First-principles data

Crystal & Symmetry & Theory & Atomic volume [Å^3/atom] & observed \\
\hline
La$_3$Al$_2$Sn$_2$ & Immm, #71 & DFT-r2SCAN & 29.4 & - \\
ZrS & P4/nmm & MACE-MPA-0 (machine-learned potential) & 18.1 & volume 19.88 Å³/atom (diffraction) \\
YZrPSe & R3m, #160 & DFT-PBEsol & 20.7 & - \\
HfTi3V2Ta4C10 & Pm & MACE-MPA-0 (machine-learned potential) & 10.6 & - \\
InGaTe3 & Cmc21 & rev-vdW-DF2 & 32.4 & - \\
SnSi$_3$O$_8$ & P3, #143 & rigid-ion Morse (force field) & 18.5 & - \\
Ti$_2$Rh$_6$B & Fm-3m, #225 & DFT-PBEsol & 13.2 & - \\
CuAu-type NbIr & - & PET-OMAD-S (machine-learned potential) & 15.6 & volume 15.65 Å³/atom (diffraction) \\
YRhZn$_3$Cd & R3m, #160 & PET-OMat-S (machine-learned potential) & 17.3 & - \\
Sc5Se4S & Immm & DFT-r2SCAN & 19.8 & - \\
Ti3Si & Pm-3n & DFT-r2SCAN & 15.5 & - \\
KInSbH & R3m, #160 & DFT-PBEsol & 28.4 & - \\
BiTeS$_2$O & P4/nmm, #129 & DFT-r2SCAN & 20.9 & - \\
Pb$_5$SSe$_2$Te$_2$ & C2/m, #12 & DFT-r2SCAN & 30.9 & - \\
In3Ga2As2Sb3 & C2 & DFT-PBEsol & 29.5 & - \\
Sc$_4$In$_2$O & I4/mmm, #139 & r²SCAN+D3(BJ)-ATM & 20.2 & - \\